BeTi(AsO4)2 in I-4 / HSE / enthalpy of formation -1.97 eV/atom
IrPt in P4/nmm / r²SCAN / enthalpy of formation 0.01 eV/atom
FeHfO3 in Pnma / r2SCAN+U / enthalpy of formation -2.82 eV/atom
TmTi31C32 in C2/m / r²SCAN / enthalpy of formation -0.94 eV/atom
CsSnSe2S in P-1 / r2SCAN+rVV10 / enthalpy of formation -0.85 eV/atom
Co2MnGe in Cmcm, no spin / r²SCAN / enthalpy of formation 0.29 eV/atom [observed: Co2MnGe (Fm-3m): formation enthalpy = -127 kJ/mol, or -0.328 eV per atom (give or take 0.031, at 298 K, by direct synthesis calorimetry)]
Ca6Hf13N19 in R-3 / r²SCAN / enthalpy of formation -1.80 eV/atom
RbKLa2S4 in Pnma / r2SCAN+rVV10 / enthalpy of formation -2.19 eV/atom
Ba2PF in R-3m / r²SCAN / enthalpy of formation -2.25 eV/atom
ScZrNi6 in P-6m2 / r²SCAN / enthalpy of formation -0.39 eV/atom
Ni6Ga2O9 in R-3 / r2SCAN+U / enthalpy of formation -1.46 eV/atom
Ni2Pd4Pt3 in Cmmm / r²SCAN / enthalpy of formation -0.09 eV/atom
Si2O3 in R-3c / r²SCAN / enthalpy of formation -2.59 eV/atom
Y2AlN3 in C2/c / r²SCAN / enthalpy of formation -1.71 eV/atom
Sm2MnScO6 in P-1 / r2SCAN+U / enthalpy of formation -3.44 eV/atom
Mg20Sb13 in R-3m / r2SCAN+rVV10 / enthalpy of formation -0.37 eV/atom
Co3Ni4Al4Si14 in R-3m / r²SCAN / enthalpy of formation -0.34 eV/atom
Sc2ZrRu2Zn2 in I4/mmm / GGA-PBEsol / enthalpy of formation -0.47 eV/atom
Ta7W in Pm-3 / r2SCAN+rVV10 / enthalpy of formation 0.03 eV/atom
Rh in Cm / r²SCAN / enthalpy of formation 0.08 eV/atom
Na2CuV2O8 in P21 / r2SCAN+U / enthalpy of formation -1.82 eV/atom
ZnAlReO3N in P-4m2 / r²SCAN / enthalpy of formation -1.90 eV/atom
ordered Mg0.5Zn0.5Te0.5Se0.5 in R3m / HSEsol / enthalpy of formation -0.97 eV/atom
ordered Zr0.75Ti0.25O2 in I-42m / GGA-PBEsol / enthalpy of formation -3.40 eV/atom